Computed values

formula, space group, case, theory, volume [Å³ per atom], measured
AuCd3, Pm-3m, -, r2SCAN, 19.7, AuCd3 (P63cm): volume = 20.38 Å³/atom (diffraction)
MgCrB4, No. 55, non-spin-polarized, r2SCAN, 8.7, -
Ca4Ti3SnSi4O20, No. 2, -, r2SCAN, 11.7, -
AgCuCdSiTe4, I-4, -, HSE06+D3, 28.3, -
Ni2Pd, No. 71, -, r2SCAN, 12.1, -
Mg2CoNb2O8, No. 15, -, r2SCAN+U, 11.1, -
LiSr3Tl, Cmcm, -, r2SCAN+rVV10, 38.0, -
Cu3Ga3Te4Se2, No. 5, -, r2SCAN+rVV10, 25.1, -
Ti2Nb5Mo4, C2/m, -, r2SCAN, 16.8, -
Heusler Ru2FeSi, -, -, r2SCAN, 12.7, -
KPrTe2, R-3m, -, r2SCAN+rVV10, 37.4, volume = 37.21 Å³/atom (diffraction)
Na2Zn2O3, No. 96, -, r2SCAN, 12.7, Na2Zn2O3 (P21/c): volume = 12.91 Å³/atom (diffraction)
MgAs4, No. 92, -, r2SCAN, 23.4, volume = 22.91 Å³/atom (diffraction)
stannite-type CuZn2InS4, -, -, HSE06, 20.7, -
Ba8La, No. 139, -, r2SCAN, 62.7, -
Ba2MnZn2As2O2, No. 139, -, r2SCAN, 19.3, -
AgCuCdSnSe4, No. 82, -, r2SCAN+rVV10, 25.8, -
Mn2Pd3, No. 139, -, revTPSS, 14.2, -
HoRu3C, Pm-3m, -, r2SCAN, 14.0, -
Cu3BSe4, I-42m, -, r2SCAN, 18.5, -
chalcopyrite CaGeN2, -, -, rev-vdW-DF2, 13.2, -
SiTe, No. 62, -, r2SCAN+D4, 26.9, -
Y2O2(O2), C2/m, -, r2SCAN+rVV10, 12.7, Y2O2(O2) (P21/c): volume = 17.16 Å³/atom (diffraction)
chalcopyrite-type CuPN2, -, -, rev-vdW-DF2, 9.7, -
CsLaS2, No. 166, -, r2SCAN, 32.9, -
Ti3NbN4, Pm-3m, -, r2SCAN, 9.8, -
SrMnTeO6, No. 149, -, r2SCAN+U, 13.5, -
Pt3Tl, No. 221, -, r2SCAN, 16.8, -
β-K2SO4-type Rb2ZnBr4, -, -, r2SCAN, 35.8, Rb2ZnBr4 (Pna21): volume = 35.64 Å³/atom (diffraction)
Pd8GeTe2, No. 167, non-spin-polarized, r2SCAN, 16.5, -
LiAsF6, No. 148, -, r2SCAN+rVV10, 11.0, -
SrCa3Si2, P21/m, -, r2SCAN, 28.9, -